Computed values

Q: What does DFT (r2SCAN) give for RbMnP (P4/nmm, No. 129)?
A: The density of states within about 0.4 eV of the Fermi energy is 0.641 states/eV per atom, the spin polarisation of the electronic states near the Fermi level is -25.38 % and the max. atomic spin moment ms is 2.126 Bohr magnetons.
When it is measured, the ordered moment is 3.87 μB (powder, for Mn, 12.5 K, neutron diffraction).

Task: estimate the DFT (r2SCAN) result for a neutral Sc vacancy (site 1 of 2) in MgSc4In3 (Pmma, No. 51) (32 atoms per supercell).
Answer: density of states within about 0.4 eV of the Fermi energy 0.750 states/eV per atom

Task: estimate the r2SCAN+SOC result for neutral antisite Au on the Ga sublattice (site 3 of 3) in Y2Au3AgGa4 (P-4m2, No. 115) (30 atoms per supercell).
Answer: density of states within about 0.4 eV of the Fermi energy 0.419 states/eV per atom

Task: estimate the OFR2 result for a neutral Ga vacancy (site 3 of 3) in Ir6CoGa5 (Immm, No. 71) (24 atoms per supercell).
Answer: density of states within about 0.4 eV of the Fermi energy 0.492 states/eV per atom, spin polarisation of the electronic states near the Fermi level -11.10 %, net spin magnetisation per cell 4.163 Bohr magnetons and max. atomic spin moment ms 1.700 Bohr magnetons